r²SCAN predicts that SmCuSn [P63mc] has a V/N of 22 A^3/atom. r²SCAN gives Hf4N3 [R-3m] a V/N of 13 A^3/atom. r²SCAN gives K2Ti3O7 [P21/m] a V/N of 13 A^3/atom. r²SCAN gives ErNb2Fe9 [R-3m] a V/N of 14 A^3/atom. r²SCAN gives CaAl5 [P6/mmm] a V/N of 20 A^3/atom. When MgNb2O6 (Pbcn) is measured, the volume is 11.31 Å³/atom (diffraction). r2SCAN+rVV10 gives MgNb2O6 [P42/mnm] a V/N of 11 A^3/atom. r²SCAN gives Zr4TaAl3 [I4/mcm] a V/N of 20 A^3/atom. r²SCAN gives Lu4Zr3O12 [P-1] a V/N of 13 A^3/atom. When LiAlSi (F-43m) is measured, the volume is 17.38 Å³/atom (diffraction). HSE06 predicts that half-Heusler LiAlSi has a V/N of 17 A^3/atom. r²SCAN predicts that Ta4Tc [R-3m] has a V/N of 17 A^3/atom. r2SCAN+rVV10 gives SrSi2O5 [P-1] a V/N of 11 A^3/atom. r²SCAN gives Be15MoO16 [I-42m] a V/N of 7 A^3/atom. r2SCAN+rVV10 predicts that CdSn2As2 [I41/amd] has a V/N of 30 A^3/atom. HSE06 predicts that SrAg2GeSe4 [I222] has a V/N of 26 A^3/atom. r²SCAN predicts that HfTa5C6 [C2/m] has a V/N of 11 A^3/atom. r²SCAN gives MoRu4Al3 [Im-3m] a V/N of 14 A^3/atom. r2SCAN+rVV10 gives Nb3Sb2Te5 [Pm-3m] (no spin) a V/N of 24 A^3/atom. r²SCAN gives TbSnGe [Cmcm] a V/N of 24 A^3/atom. HSE06 gives Ge2Ta2O7 [Cmc21] a V/N of 13 A^3/atom. HSEsol gives Sr2Zn3O5 [Amm2] a V/N of 14 A^3/atom. r²SCAN predicts that ordered Cu3Sn0.5Ge0.5 [Pmm2] has a V/N of 13 A^3/atom. Measurements on DyCoO3 (Pnma) find a volume of 10.35 Å³/atom (diffraction). r²SCAN predicts that DyCoO3 [Pnma] has a V/N of 10 A^3/atom. r²SCAN predicts that Sc3SiTe2 [C2/m] has a V/N of 24 A^3/atom. Experimentally, LuPO4 (I41/amd) has a volume of 11.45 Å³/atom (diffraction). r2SCAN+rVV10 gives zircon-type LuPO4 [I41/amd] a V/N of 11 A^3/atom. r²SCAN predicts that Zn3V2O8 [Cmce] has a V/N of 11 A^3/atom. r2SCANh gives SrPb7Zr4Ti4O24 [Fmm2] a V/N of 13 A^3/atom. r²SCAN gives Fe3GaN [R-3m] a V/N of 11 A^3/atom. r²SCAN gives SnGeO4 [P-421m] a V/N of 11 A^3/atom. r²SCAN predicts that MnCoGe [P63mc] has a V/N of 13 A^3/atom. HSE06+D3 predicts that CdIn2GeSb4 [I-42m] has a V/N of 32 A^3/atom. HSE06 gives AgZn2BO4 [Pmn21] a V/N of 11 A^3/atom. r²SCAN gives PbBi2O6 [P42/mnm] a V/N of 15 A^3/atom.